Crystal & Space group & Case & Functional & Remark & Result & experiment \\
\hline
FeGeO$_6$H$_6$ & P1 & - & rev-vdW-DF2 & - & mean atomic volume 8 Å³ per atom & - \\
Fe$_2$Ta & P6$_3$/mmc & - & revPBE+D3 & - & site-resolved spin magnetic moment of Ta 0.09 Bohr magnetons; site-resolved spin magnetic moment of Fe 1.20 Bohr magnetons & - \\
Li$_6$Rb$_5$B$_{11}$O$_{22}$ & C2 & structure relaxed at the r²SCAN level & LC-ωPBE & - & calculated smallest direct band-gap energy E$_g$,dir 11.83 eV & - \\
α-alane (AlH$_3$) & - & - & DFT (r2SCAN) & - & atomisation energy per atom 2.72 eV atom⁻¹ & cohesive energy 2.67 eV per atom \\
ThO$_2$ (thoria) & Fm$\bar{3}$m & structure relaxed at the r²SCAN level & AFQMC, under hydrostatic pressure & in a supercell of 6 atoms, carried to the infinite crystal by the RPA & incompressibility 196 GPa & bulk modulus 193 GPa (single crystal, 298 K, from ultrasonic single-crystal constants) \\
chalcopyrite AgAlS2 & I-42d & on the r2SCAN structure & B3LYP & - & calculated band-gap energy 3.5 eV & band gap 3.13 eV (chalcopyrite) \\
hawleyite (cadmium sulphide) & - & - & DFT (PBEsol) & - & ΔE$_f$ -0.6 eV atom⁻¹ & formation enthalpy -147.6 kJ/mol (powder, 298 K, oxide melt drop solution calorimetry) \\
CsCl-type AgY & - & - & r2SCAN+D4 & - & lattice constant a 3.612 Å & a = 3.62 Å (CsCl type, 298 K) \\
BiVO$_8$Se$_2$ & P2$_1$/c & structure relaxed at the r²SCAN level & HSE06 with spin-orbit coupling & - & calculated band-gap energy 3.4 eV & - \\
lacunar spinel V$_4$AlS$_8$ & F$\bar{4}$3m & - & DFT-LDA & - & magnetization M 0.0 Bohr magnetons per atom & - \\
BGO (BGO) & - & - & HSE06+D3 & - & incompressibility 62 GPa & - \\
monoclinic gallium(III) oxide & - & - & RPBE & of the electrons alone, at long wavelengths & index of refraction 2.06; optical birefringence 0.0340 & refractive index 1.84 (single crystal, at 980 nm, lower of two values) \\
L21 AlZrNi$_2$ & - & - & PET-OMat (a learned potential that was trained on PBE), at its own relaxed structure and not DFT's & - & ΔE$_f$ -0.6 eV atom⁻¹ & - \\
Mn$_2$SrAs$_2$ & P$\bar{3}$m1 & - & vdW-DF3-opt2 & - & mean atomic volume 22 Å³ per atom & - \\
CsSbS$_2$ & P2$_1$/c & - & vdW-DF2 & - & lattice constant a 8.192 Å; lattice parameter b 9.957 Å; c 7.305 Å; β 99.60 degrees & a = 7.715, c = 7.059 Å (structure determination, on the paper's own axes) \\
theta-CuAl2 & I4/mcm & - & r2SCANh & - & ΔE$_f$ -0.2 eV atom⁻¹ & formation enthalpy -9.75 kcal/mol (298 K) \\